DFT results

C1 Ti1 W1 (P3m1, trigonal) | SevenNet-0 (machine-learned potential) (remark: without LO-TO splitting) | top zone-centre optical mode 630 cm-1
diniobium pentoxide (Pbam, orthorhombic) | PBEsol | volumetric mass density 3.666 g/cm^3 | mean nearest-neighbour distance 1.848 Å | cell length a 5.653 Å | unit cell dimension b 12.02 Å | c-axis lattice parameter 3.544 Å | shortest distance between niobium and a neighbouring atom 1.798 Å [experiment: Nb2O5 (phase not stated): density = 4.47 g/cm³ (given as specific gravity)]
C1 N2 Nb4 (I4/mmm, tetragonal) | PBEsol (remark: doubtful) | ΔE$_f$ -1.02 eV atom⁻¹
Ag1 Ni1 (R$\bar{3}$m, rhombohedral), +1.5% uniaxial strain along [0001] | MS2 | average Fermi velocity 3.233 10⁵ m/s
ordered CuCl$_{0.25}$I$_{0.75}$ (Cm, monoclinic), at 0.5 GPa | PBE | cell volume per atom 26.1 Å³/atom
C3 Ge2 Si3 Sn2 (R3m, rhombohedral), +1% biaxial strain in the (0001) plane | PBEsol (remark: doubtful: the k-mesh, or the interpolation on it, may be too coarse) | mean density of states in a window of roughly ±0.2 eV centred on E$_F$ 0.080 states/eV per atom
Cs2 F1 I1 (P4/mbm, tetragonal) | vdW-DF-C09 | theoretical direct gap E$_g$,dir 3.405 eV
Zn5S3Se2 (R3m), at 1 GPa | HSE06 | theoretical direct gap E$_g$,dir 2.799 eV
WZ indium monoarsenide | PBE | bulk modulus B$_0$ 49 GPa [experiment: InAs (zincblende, F-43m): bulk modulus = 60 GPa]
O5 Ti1 W1 (Pm, monoclinic), -2% biaxial strain in the (001) plane | r2SCAN (remark: doubtful: two programs disagree under PBEsol) | strain-induced change in total energy 14.62 meV atom⁻¹
Ba1 O6 Pb1 Sn2 (I4mm, tetragonal) | MACE-MPA-0 (machine-learned potential) | cell volume per atom 14.5 Å³/atom
PbAl2SnO6 (P4/mmm) | MACE-MPA-0 (machine-learned potential) | bulk modulus B$_0$ 167 GPa
LiCu2 (P6/mmm) | PBE+D3(BJ) | lowest zone-center optical phonon frequency (negative if imaginary) 66.45 cm-1
L12 NbZn$_3$ (Pm$\bar{3}$m, cubic) | PBE | cell volume per atom 15.2 Å³/atom [experiment: volume = 15.22 Å³/atom (diffraction)]
Cu2 Ru1 (Fm$\bar{3}$m, cubic), on the lattice of CoCu2 | PBE | mean nearest-neighbour distance 2.396 Å | ⟨d⟩ from the Ru site to its 8 NNs 2.396 Å
1T-hafnium(IV) selenide (P$\bar{3}$m1, trigonal), +1.5% biaxial strain in the (0001) plane | rev-vdW-DF2 | cell volume per atom 25.4 Å³/atom
Ag1 Cu2 Pt1 (P2/m, monoclinic) | PBEsol | smallest first-neighbour distance of platinum 2.642 Å | first-shell Pt bond distance (max.) 2.764 Å
Ga1 In2 P3 (Imm2, orthorhombic), -0.75% uniaxial strain along [100] | PBE+SOC | theoretical direct gap E$_g$,dir 1.022 eV
rocksalt yttrium monoantimonide (Fm$\bar{3}$m, cubic) | PBEsol | cell volume per atom 28.5 Å³/atom [experiment: volume = 29.28 Å³/atom (diffraction)]
tungsten(IV) selenide, 2D form | LDA | electron affinity (EA) 3.68 eV
C2 Hf1 Si1 (P3m1, trigonal) | PBE (remark: doubtful) | static dielectric constant ε$_0$ 16.6
ordered Mg$_{0.75}$Zn$_{0.25}$Se (P3m1, trigonal) | WC | ΔE$_f$ -1.09 eV atom⁻¹
layered Li2MnO3 (C2/m), at 6 GPa | MACE-MPA-0+D3(BJ) (machine-learned potential) | cell volume per atom 8.1 Å³/atom [experiment: Li2MnO3 (C2/m) at ambient pressure: volume = 8.24 Å³/atom (diffraction)]
Br1 P1 Pb1 Zr1, 2D form, +2.4% biaxial strain in its plane | PBE | mean density of states in a window of roughly ±0.2 eV centred on E$_F$ 0.440 states/eV per atom | strain-induced change in total energy 8.701 meV atom⁻¹ | mean in-plane stress (σ$_{xx}$ + σ$_{yy}$)/2 (negative in compression) 1.900 N/m